We ran r²SCAN+U on Mg2Mn3O8 (space group P63mc) and found that its computed bandgap energy is 1.8 eV.
We ran DFT-HSE06 on CuMg2AlSe4 (space group Pmn21) and found that its computed bandgap energy is 2.8 eV.
When CeHf3O8 (space group P-1) is calculated with DFT-HSE06, the computed bandgap energy is 4.0 eV.
When Sc2Ti3Si4 (space group P21/c) is calculated with DFT-r2SCAN, the computed bandgap energy is 0.0 eV.
We ran r²SCAN+rVV10 on Ag3TiTe4 (space group Cmmm) and found that its computed bandgap energy is 0.0 eV.
When Sr4Ti3O10 (I4/mmm) is measured, the band gap is 3.39 eV (film, 49.3 nm, in the basal plane, ellipsometry and reflectivity). We ran DD-r²SCANH with spin-orbit coupling on n = 3 Ruddlesden–Popper Sr4Ti3O10 and found that its computed bandgap energy is 3.9 eV.
We ran DFT-HSE06 on Ca2CdZn2S5 (space group I-4m2) and found that its computed bandgap energy is 3.1 eV.
As measured, SnSe (phase not stated) has a band gap of 0.9 eV (indirect, bulk). We ran HSE06 with spin-orbit coupling on SnSe (space group I4mm) and found that its computed bandgap energy is 0.1 eV.
We ran r²SCAN+rVV10 on YBi2O4Br (space group P4/mmm) and found that its computed bandgap energy is 1.7 eV.
In the lab, SrY2O4 (Pnma) shows a band gap of 6.1 eV (vacuum-ultraviolet reflectance). When SrY2O4 (space group Cmcm) is calculated with DFT-HSE06, the computed bandgap energy is 4.7 eV.
When ordered In0.5GaAl0.5O3 (space group C2/c) is calculated with an optimally tuned hybrid with spin-orbit coupling, the computed bandgap energy is 4.9 eV.
We ran DFT-r2SCAN on TiHg (space group P4/mmm) and found that its computed bandgap energy is 0.0 eV.